HSE06+D3 predicts that Te2Se [No. 160] (at 1.5 GPa) has a cell parameter a of 3.993 Å, a c-axis lattice parameter of 18.86 Å, a crystal density of 6.393 g/cc, an avg. NN distance r_NN of 2.857 Å, a shortest center-to-vertex distance in the Se coordination polyhedron of 2.804 Å and a d_max from Se to its first coordination shell of 2.804 Å. PBEsol gives TaMoVO6 [No. 102] (remark: not the ground state; doubtful) an E_form of -2.42 eV per atom. r2SCAN predicts that TiZr2HfN2 [No. 6] has an E_form of -1.41 eV per atom. r²SCAN+SOC predicts that AgRhMg5 [No. 123] has a DOS within ~0.2 eV of E_F of 0.393 states/eV per atom. rev-vdW-DF2 gives TiS3 [P21/m] (+1.8% shear strain between [100] and [010]) (remark: doubtful: the gap is so narrow that the bands may be inverted) a m_e* of 0.86 m_0. HSE06+D3(BJ) predicts that RhCu2Br6 [No. 148] has a magnetization M of 0.11 Bohr magnetons per atom. r2SCAN predicts that ScMnF5 [C2/c] (remark: doubtful) has a hole eff. mass (directional harmonic avg.) of 2.413 m_0. PBEsol predicts that RhFe2Cr [No. 119] (remark: doubtful) has a DOS within ~0.2 eV of E_F of 0.988 states/eV per atom, an average Fermi velocity of 2.897 10⁵ m/s, a spin polarization near E_F of -32.81 % and a maximum site-projected spin moment of 2.300 μ_B. rVV10 predicts that C24H22N2O4 [P-1] (at 1.5 GPa) (remark: doubtful) has a hole eff. mass (directional harmonic avg.) of 1.836 m_0. HISS gives hexagonal zinc sulfide (initialized in the wurtzite phase) a theoretical band gap of 3.99 eV. In experiments on ZnS (P63mc), the band gap is 3.91 eV (2H, 2 K, gap at Gamma). PBEsol gives Sn4S3Te [Cmmm] a volume per atom of 25.5 Å³/atom. r2SCAN gives CdNaI3 [No. 148] (+2% (0001) biaxial strain) a m_e* of 0.32 m_0. PBEsol gives AlLuZnTe4 [No. 82] a m_e* of 0.41 m_0. GFN1-xTB (tight binding) predicts that SnPb4Se3Te2 [No. 166] (remark: without LO-TO splitting) has an ω_max(Γ) of 195 cm^-1. rVV10 gives CF3I [No. 64] (at 1.5 GPa) (remark: without LO-TO splitting) an ω_max(Γ) of 1093 cm^-1. HSE06 gives W2B [I4/mcm] (at 9 GPa) a volume per atom of 11.9 Å³/atom. Experimentally, W2B (I4/mcm) at ambient pressure has a volume of 12.26 Å³/atom (diffraction). PET-OMat-S (machine-learned potential) predicts that Ni5Hf [No. 65] has an E_form of -0.31 eV per atom. SOGGA11 gives Sr3MgFe2O9 [P-3m1] (-4.5% biaxial strain in the (0001) plane) a magnetization M of 0.00 Bohr magnetons per atom. LDA gives Co7W [No. 225] a bulk modulus K of 274 GPa. AM05 gives AgAlS2 [P3m1] (+1% uniaxial strain along [11-20]) a strain energy of 0.549 meV/atom and a tension-positive uniaxial stress of 1.007 GPa. PET-OMat-S (machine-learned potential) predicts that Ru6PtPd [Fm-3m] has a bulk modulus K of 274 GPa. r²SCAN+rVV10 predicts that Si2H2Cl4 [No. 14] ([001] axis strained by +1.5%, remaining dimensions unchanged) has an avg. NN distance r_NN of 1.763 Å, a shortest center-to-vertex distance in the H coordination polyhedron of 1.475 Å and a d_max from H to its first coordination shell of 1.475 Å. r2SCAN predicts that AgNaI6 [No. 2] (remark: doubtful) has a hole eff. mass (directional harmonic avg.) of 0.954 m_0. HSE12 gives CrFBr2 [No. 71] a maximum site-projected spin moment of 2.999 μ_B. r2SCAN predicts that InAgTeSe [No. 1] (P1 ordering, 58% unlike pairs) has a m_e* of 0.06 m_0. PBEsol gives TaMoCo3Al3 [Pmm2] a magnetization M of 0.19 Bohr magnetons per atom. r2SCAN gives Cd6ZnBa [No. 123] a crystal density of 7.097 g/cc, an avg. NN distance r_NN of 2.911 Å, a cell parameter a of 4.701 Å, a c-axis lattice parameter of 9.288 Å and an average distance from the Cd site to its 5 nearest neighbors of 2.885 Å. PBEsol predicts that RuIr3O8 [No. 71] ([100] axis strained by +3%, remaining dimensions unchanged) has a DOS within ~0.4 eV of E_F of 0.483 states/eV per atom, a strain energy of 18.51 meV/atom and a tension-positive uniaxial stress of 18.47 GPa. BEEF-vdW gives CuLaCaS3 [No. 63] a theoretical band gap of 1.64 eV. r²SCAN+D3(BJ) predicts that SnO [Pmn21] (+4.5% shear strain between [100] and [001]) has a hole eff. mass (directional harmonic avg.) of 0.724 m_0, a strain energy of 3.448 meV/atom and a shear stress component of 1.259 GPa. PBEsol+DMFT gives Al2Ru2Co [No. 44] a maximum PM-phase persistent d-shell moment of 0.251 μ_B, an instantaneous d-shell moment (maximum over sites) of 1.548 μ_B and a quasiparticle mass enhancement of 1.321. HSE06 predicts that HfK2Cs2S4 [No. 21] has a m_e* of 0.55 m_0.